Simulation summary

Crystal, Symmetry, Case, Theory, Remark, Result, measured
Ti2SiN, R-3m, -, LDA, -, density of states within about 0.2 eV of the Fermi level 0.660 states/eV per atom; mean Fermi velocity 4.046 10⁵ m/s, -
SiGe, P63/mmc, -, optB88-vdW, -, density of states within about 0.2 eV of the Fermi level 0.391 states/eV per atom; mean Fermi velocity 11.10 10⁵ m/s; shear modulus (Hill average) 23.21 GPa; Young's modulus (Hill average) 61.66 GPa; energy relative to the P3m1 structure 410.5 meV/atom, -
SnPt2Se6, -, "sheet, on the lattice of SnPt2S6", PBEsol, -, electron affinity 4.47 eV, -
TaNb3V2N6, P3m1, -, r2SCAN, -, density of states within about 0.4 eV of the Fermi level 0.143 states/eV per atom, -
L12 PtCu3, -, -, PBE, doubtful, density of states at the Fermi level 0.454 states/eV per atom; mean Fermi velocity 5.779 10⁵ m/s, -
W6AlSiC4, P-6m2, same cell size and shape as Ti6AlSiC4, PBEsol, -, mean distance to the nearest neighbour 2.219 Å; mean distance from the W site to its first shell of neighbours 2.144 Å, -
FeCo2Ni, Pmm2, -, PET-OMat-S (machine-learned potential), -, shear modulus (Hill average) 81.07 GPa; Young's modulus (Hill average) 210.7 GPa; Poisson's ratio (Hill average) 0.299; longitudinal speed of sound in a polycrystal 5.691 km/s; transverse speed of sound in a polycrystal 3.045 km/s; elastic Debye temperature 454.8 K, -
Ge2Bi2Te5, Cm, ε_biax = +2% in the (010) plane, PBE, -, volume 34.8 Å³ per atom, -
Nb2AsP, Pc, -1.5% biaxial strain in the (001) plane, PBE, -, volume 16.6 Å³ per atom, -
W2Mo2Se7Te, Pm, ε_biax = -1% in the (001) plane, PBE+D3(BJ), -, calculated smallest direct gap 0.865 eV, -
AuCuO4, Amm2, at 1 GPa, PBE+D3(BJ), -, lattice constant a 4.474 Å; lattice constant c 9.949 Å; density 8.093 g/cm³; change in volume -1.625 %, -
Ti2TaPd3Ge3, Amm2, "(100) biaxial strain, ε_∥ = +3%, ε_⊥ = 0", r2SCAN, -, "density of states within about 0.2 eV of the Fermi level 0.513 states/eV per atom; energy relative to the unstrained cell 31.63 meV/atom; mean in-plane stress, positive in tension 10.11 GPa", -
rhombohedral LaAlO3, -, ε_biax = +1% in the (11-20) plane, PBEsol, -, lattice constant a 5.383 Å; lattice constant c 13.18 Å; density 6.504 g/cm³; mean distance to the nearest neighbour 2.022 Å; shortest distance from Al to its first shell of neighbours 1.903 Å; longest distance from Al to its first shell of neighbours 1.911 Å, "unstrained LaAlO3 (perovskite, R-3c): a = 3.793 Å (pseudocubic perovskite cell), density = 6.532 g/cm³ (from unit-cell volume)"
ScCu2GaO4, P-3m1, "under uniaxial strain of +1.6% in the [0001] direction, other dimensions fixed", PBEsol, -, lowest optical phonon at the zone centre (negative if imaginary) 52.03 cm⁻¹; mean electronic relative permittivity 6.086; long-wavelength refractive index (mean over directions) 2.467, -
4H-ZnSe, P63mc, -, PBEsol, -, lowest optical phonon at the zone centre (negative if imaginary) 43.70 cm⁻¹, -
Ti3Co3Ge2Si, P-62m, ε_biax = -3% in the (0001) plane, PBEsol, -, magnetic moment 0.00 μB per atom, -
Sc5InN6, P2/m, uniaxial [010] strain of +2%, PBE, -, lattice constant a 5.541 Å; lattice constant b 3.283 Å; lattice constant c 7.839 Å; density 4.933 g/cm³; mean distance to the nearest neighbour 2.242 Å; shortest distance from N to its first shell of neighbours 2.203 Å, -
chalcopyrite CuAlS2, -, uniaxial [100] strain of +1.5%, PBE, -, calculated band gap 1.59 eV, "unstrained CuAlS2 (chalcopyrite, I-42d): band gap = 3.5 eV"
weberite-type Y3TaO7, C222_1, -, HSE06@PBE, -, calculated band gap 5.48 eV, -
ordered Sn0.5Si0.5O2, F-43m, -, HSE06, -, calculated band gap 4.40 eV, -
HfTi2Ta2N5, R3m, -, MACE-MPA-0 (machine-learned potential), -, shear modulus (Hill average) 93.41 GPa; Young's modulus (Hill average) 252.0 GPa; elastic constant C11 388.6 GPa; elastic constant C12 196.1 GPa; elastic constant C13 238.3 GPa; elastic constant C33 381.0 GPa, -
Be, P6_3/mmc, -, LDA, -, volume 7.6 Å³ per atom, volume = 8.11 Å³/atom (diffraction)
white tin (Sn), -, -, PBE, -, lattice constant a 5.932 Å; lattice constant c 3.228 Å; density 6.941 g/cm³; mean distance to the nearest neighbour 3.074 Å; shortest distance from Sn to its first shell of neighbours 3.074 Å; longest distance from Sn to its first shell of neighbours 3.228 Å, "a = 5.82, c = 3.18 Å (tetragonal, 293 K), density = 7298 kg/m³ (β, white, 298 K)"
Pb4SSeTe2, P2/m, -, MACE-MPA-0 (machine-learned potential), -, bulk modulus 42 GPa, -